Simulation summary

half-Heusler TiPtSn
functional: r2SCAN+rVV10
enthalpy of formation: -0.93 eV per atom

pyrophanite (MnTiO3)
functional: r2SCAN meta-GGA
remark: the highest polar mode's
long-wavelength transverse optical (TO) phonon frequency: 667 cm⁻¹

matlockite-type BaClF
functional: r2SCAN meta-GGA
enthalpy of formation: -3.64 eV per atom

Eu2ZnGe2OS6 in P-42_1m
functional: RPBE
average volume per atom: 24.1 Å^3/atom

coloradoite (HgTe)
functional: RPBE
calculated E_gap: 0.00 eV
measured: band gap 0.0 eV (300 K)

LaOBr in P4/nmm, on the r2SCAN structure
functional: B3LYP
remark: it relaxed far from the starting structure
calculated smallest direct band-gap energy Eg,dir: 5.70 eV
measured: optical gap 5.35 eV (powder, diffuse reflectance edge)

Li2GeO3 in Cmc2_1
functional: SCAN
single-crystal elastic constant C33: 145 GPa
single-crystal elastic constant C44: 55.5 GPa
single-crystal elastic constant C66: 37.8 GPa

zinc telluride (ZnTe) in F-43m
functional: DFT (PBE)
static dielectric constant: 12.1
measured: static permittivity 9.7 (zincblende, 300 K)

KInSe2 in C2/c
functional: RPBE
average volume per atom: 35.9 Å^3/atom
measured: volume 31.17 Å³/atom (diffraction)

intermetallic ZrIr in Pm-3m
functional: r2SCANh
average volume per atom: 17.8 Å^3/atom
measured: volume 18.26 Å³/atom (diffraction)

orthorhombic ZnGeN2 in Pna2_1
functional: HSEsol
enthalpy of formation: -0.36 eV per atom

SrIn2O4 in Pnma
functional: HSE06+D3
calculated smallest direct band-gap energy Eg,dir: 3.74 eV
measured: band gap 3.8 eV (orthorhombic, powder, UV-vis diffuse reflectance)

L12 ZrRh3
functional: HSEsol
single-crystal elastic constant C33: 401 GPa
single-crystal elastic constant C44: 174 GPa
single-crystal elastic constant C66: 174 GPa

MgAl2O4 spinel in Fd-3m
functional: r2SCAN meta-GGA
enthalpy of formation: -3.27 eV per atom
measured: formation enthalpy -552.6 kcal/mol (spinel, 298.15 K, equilibrium)

lithium palladium boride (Li2Pd3B) in P4_332
functional: revPBE
enthalpy of formation: -0.46 eV per atom

magnetoplumbite (PbFe12O19)
functional: PBE+D3
remark: D3 may have made this false
average volume per atom: 10.5 Å^3/atom
measured: volume 10.44 Å³/atom (diffraction)